Compound  Space group  Case  Functional  Remark  Result  experiment
MnBC  P-6m2  -  GGA-PBEsol  -  electronic DOS in a window of about ±0.2 eV centered on the Fermi energy 0.316 states/eV per atom; ⟨v<sub>F</sub>⟩ 4.674 10⁵ m/s; spin polarisation in the vicinity of the Fermi level -41.41 %; maximum spin magnetic moment on a single atom 3.356 Bohr magnetons  -
TaWS<sub>4</sub>  -  freestanding sheet, under an in-plane biaxial strain of -3%  GGA-PBE  -  electronic DOS in a window of about ±0.2 eV centered on the Fermi energy 0.491 states/eV per atom; ΔE vs. the undeformed cell 31.15 meV per atom; mean normal membrane stress (tension positive) -5.416 N/m  -
zinc-blende CdTe  F-43m  on the lattice of HgTe  GGA-PBE  without LO-TO splitting  highest-frequency Γ mode without LO–TO splitting 128 cm⁻¹  unstrained CdTe (F-43m): highest zone-centre phonon = 141 cm⁻¹ (Raman scattering)
NbRu<sub>3</sub>O<sub>8</sub>  Cmmm  -  GGA-PBE  -  electronic DOS in a window of about ±0.4 eV centered on the Fermi energy 0.539 states/eV per atom  -
Nb2O5  Pmm2  -1.6% biaxial strain in the (010) plane  GGA-PBEsol  -  volume 12.0 Å^3/atom  unstrained Nb2O5 (C2/c): volume = 11.91 Å³/atom (diffraction)
Ge<sub>2</sub>Ga<sub>2</sub>Se<sub>5</sub>  P-3m1  -  LDA  -  ΔH<sub>f</sub> -0.36 eV per atom  -
In<sub>5</sub>PAs<sub>4</sub>  I-4m2  -  GGA-PBEsol  doubtful: it includes the strain energy of another functional's geometry  ΔH<sub>f</sub> -0.20 eV per atom  -
MgCu<sub>2</sub>O<sub>4</sub>  Fd-3m  -  MACE-MPA-0 (machine-learned potential)  -  relative energy vs. the I41/a polymorph 94.78 meV per atom  -
BaCaTi2O6  P4/mmm  P4/mmm order with 33% unlike pairs  PBEsol+U  doubtful: it includes the strain energy of another functional's geometry  ΔE relative to the Fm-3m configuration -15.84 meV per atom  -
L12 AuAg3  Pm-3m  -  EAM (force field)  -  Voigt–Reuss–Hill shear modulus 34.33 GPa; E<sub>Hill</sub> 93.51 GPa; c<sub>11</sub> 137.3 GPa; c<sub>12</sub> 100.7 GPa; c<sub>44</sub> 52.23 GPa  -
B20 FeSi  -  -1% uniaxial strain parallel to [001]  SevenNet-0 (machine-learned potential)  -  frequency of the lowest Γ-point optical mode (negative values denote imaginary frequencies) 115.9 cm⁻¹  -
SrSnPb<sub>2</sub>  P4/mmm  -  r²SCAN  doubtful  electronic DOS in a window of about ±0.2 eV centered on the Fermi energy 0.387 states/eV per atom; ⟨v<sub>F</sub>⟩ 4.959 10⁵ m/s  -
YGa<sub>2</sub>N<sub>3</sub>  C2/c  -  LDA  -  calculated minimum direct band gap 1.635 eV  -
MnTi<sub>2</sub>SnO<sub>6</sub>  R3  -  SevenNet-0 (machine-learned potential)  without LO-TO splitting  highest-frequency Γ mode without LO–TO splitting 640 cm⁻¹  -
Pd3Cu  Cmmm  +1.6% biaxial strain in the (001) plane  PW91  -  calculated band gap 0.00 eV  -
TaMo<sub>5</sub>  P2/m  -  EAM (force field)  without LO-TO splitting  highest-frequency Γ mode without LO–TO splitting 274 cm⁻¹  -